wurtzite GaN (P63mc) by r2SCANh => E_f -0.7 eV per atom; vs expt.: formation enthalpy = -160 kJ/mol (298 K, thermochemical tables)
cubic FS15Zn16 (I-43m) by r²SCAN => E_f -1.0 eV per atom
tetragonal Au4Sc (I4/m) by r²SCAN => E_f -0.6 eV per atom; vs expt.: formation enthalpy = -286.5 kJ/mol (high-temperature direct synthesis calorimetry)
cubic BiSi31 (I-43m) by HSE => E_f 0.1 eV per atom